Calculations on Ti₄CoAl₇ (space group Imm2) (-3% (001) biaxial strain) with PBE+rVV10L yield an electronic DOS in a window of about ±0.4 eV centered on the Fermi energy of 0.579 states/eV per atom.
With r2SCAN, we obtain for ordered Ta₀.₅Nb₀.₅Al₅ (space group P312) ((0001) in-plane biaxial strain of +2.25%, no out-of-plane cell relaxation) (remark: doubtful) an electronic DOS in a window of about ±0.4 eV centered on the Fermi energy of 0.446 states/eV per atom.
Calculations on Li2Fe3TeO8 (space group P63mc) with PBE+D2 yield an electronic DOS in a window of about ±0.4 eV centered on the Fermi energy of 0.421 states/eV per atom, a spin polarization near the Fermi level of -40.55 % and a maximum local spin moment of 3.560 Bohr magnetons.
Calculations on Zr₃TaTe₈ (space group P2/m) with SCAN (remark: doubtful: the average over energy may be far from the value at the Fermi level itself, and can even change the other way) yield an electronic DOS in a window of about ±0.4 eV centered on the Fermi energy of 0.391 states/eV per atom.
Calculations on Hf₅ZrN₆ (space group P2/m) with r2SCAN yield an electronic DOS in a window of about ±0.4 eV centered on the Fermi energy of 0.278 states/eV per atom.
Calculations on Mg₁₀TlIn (space group C2) (-2.4% (001) biaxial strain) with r2SCAN yield an electronic DOS in a window of about ±0.4 eV centered on the Fermi energy of 0.356 states/eV per atom and a mean in-plane stress σ∥ (positive = tensile) of -1.840 GPa.
As measured, ScFeGe (P-62m) has an ordered moment of 0.53 μB (for Fe, at 4 K, by neutron diffraction, on a single crystal). With PBE, we obtain for ScFeGe (space group P6̄2m) (FM spin arrangement) an electronic DOS in a window of about ±0.4 eV centered on the Fermi energy of 0.954 states/eV per atom, a spin polarization near the Fermi level of -44.32 % and a maximum local spin moment of 2.005 Bohr magnetons.
Calculations on TiNi₃Al₈ (space group C222) with PBEsol yield an electronic DOS in a window of about ±0.4 eV centered on the Fermi energy of 0.537 states/eV per atom.
With revPBE, we obtain for C14 Laves phase TaFe₂ an electronic DOS in a window of about ±0.4 eV centered on the Fermi energy of 1.222 states/eV per atom, a spin polarization near the Fermi level of -9.78 % and a maximum local spin moment of 1.559 Bohr magnetons.
Calculations on AlB₅P₆ (space group Amm2) with GFN1-xTB (tight binding) yield an electronic DOS in a window of about ±0.4 eV centered on the Fermi energy of 0.097 states/eV per atom.
With AM05, we obtain for HfZr₂MoB₈ (space group Pmmm) an electronic DOS in a window of about ±0.4 eV centered on the Fermi energy of 0.244 states/eV per atom.
Calculations on B2 AuZn with PBEsol yield an electronic DOS in a window of about ±0.4 eV centered on the Fermi energy of 0.232 states/eV per atom.
With LDA, we obtain for TaNbW₂Se₈ (space group Pmm2) (-2.4% (010) biaxial strain) an electronic DOS in a window of about ±0.4 eV centered on the Fermi energy of 0.374 states/eV per atom.
With r2SCAN, we obtain for VAsF (space group Cmmm) an electronic DOS in a window of about ±0.4 eV centered on the Fermi energy of 0.348 states/eV per atom, a spin polarization near the Fermi level of 16.03 % and a maximum local spin moment of 1.863 Bohr magnetons.
Calculations on monoclinic cobalt diantimonide with PBE yield an electronic DOS in a window of about ±0.4 eV centered on the Fermi energy of 0.260 states/eV per atom.
With PBEsol, we obtain for WMoRuO₉ (space group P4mm) (+2% (110) biaxial strain) (remark: doubtful) an electronic DOS in a window of about ±0.4 eV centered on the Fermi energy of 0.305 states/eV per atom, an E_strain of 9.899 meV/atom and a mean in-plane stress σ∥ (positive = tensile) of 5.474 GPa.
With PBEsol, we obtain for ZrMoN2 (space group C2/m) (-1.6% biaxial strain in the (001) plane) (remark: doubtful: the average over energy may be far from the value at the Fermi level itself, and can even change the other way) an electronic DOS in a window of about ±0.4 eV centered on the Fermi energy of 0.392 states/eV per atom.
Calculations on CuInIr₄O₈ (space group F4̄3m) with PBE yield an electronic DOS in a window of about ±0.4 eV centered on the Fermi energy of 0.297 states/eV per atom.
With PBEsol, we obtain for Nb₂CN (space group P4/mmm) an electronic DOS in a window of about ±0.4 eV centered on the Fermi energy of 0.432 states/eV per atom.
With PBE, we obtain for In₃Ti₂AlO₉ (space group P3̄m1) an electronic DOS in a window of about ±0.4 eV centered on the Fermi energy of 0.177 states/eV per atom.
Calculations on Chevrel-type LuMo₆S₈ (-1.2% (0001) biaxial strain) with LDA (remark: doubtful) yield an electronic DOS in a window of about ±0.4 eV centered on the Fermi energy of 0.267 states/eV per atom.
With SCAN, we obtain for PtNi₅Ge₂Si₄ (space group Pm) (+3% (010) biaxial strain) an electronic DOS in a window of about ±0.4 eV centered on the Fermi energy of 0.283 states/eV per atom.
Calculations on MgCo₆Si₄Ge₂ (space group P3m1) (-2% (0001) biaxial strain) with PBEsol yield an electronic DOS in a window of about ±0.4 eV centered on the Fermi energy of 0.519 states/eV per atom, an E_strain of 13.35 meV/atom and a mean in-plane stress σ∥ (positive = tensile) of -9.010 GPa.
Calculations on Ti₁₂In₂TlSn (space group P6̄m2) (+2.25% uniaxial deformation along [0001]) with PBE yield an electronic DOS in a window of about ±0.4 eV centered on the Fermi energy of 1.204 states/eV per atom.
With PBEsol, we obtain for CGeSi (space group P3m1) an electronic DOS in a window of about ±0.4 eV centered on the Fermi energy of 0.171 states/eV per atom.
With PBE, we obtain for NbSSe (space group P3m1) (remark: doubtful) an electronic DOS in a window of about ±0.4 eV centered on the Fermi energy of 0.689 states/eV per atom.
Calculations on T′-La2PdO4 (space group I4/mmm) with PBE (remark: doubtful) yield an electronic DOS in a window of about ±0.4 eV centered on the Fermi energy of 0.208 states/eV per atom.
With r2SCAN, we obtain for ordered W₀.₅Mo₀.₅Te₂ (space group P2₁/m) an electronic DOS in a window of about ±0.4 eV centered on the Fermi energy of 0.270 states/eV per atom.
With PBEsol, we obtain for RuCoNi₂Si₈ (space group Cm) ([100] axis strained by +3%, remaining dimensions unchanged) an electronic DOS in a window of about ±0.4 eV centered on the Fermi energy of 0.287 states/eV per atom, an E_strain of 9.724 meV/atom and a uniaxial stress (tension positive) of 7.530 GPa.
With r2SCAN, we obtain for Ni₃O₄ (space group Fd3̄m) an electronic DOS in a window of about ±0.4 eV centered on the Fermi energy of 0.585 states/eV per atom.
With PBE, we obtain for MnRhSi (space group Pnma) an electronic DOS in a window of about ±0.4 eV centered on the Fermi energy of 0.539 states/eV per atom, a spin polarization near the Fermi level of -27.60 % and a maximum local spin moment of 3.368 Bohr magnetons.
With r2SCAN, we obtain for In2Al4As4BiP (space group P3m1) (at 4.5 GPa) an electronic DOS in a window of about ±0.4 eV centered on the Fermi energy of 0.118 states/eV per atom.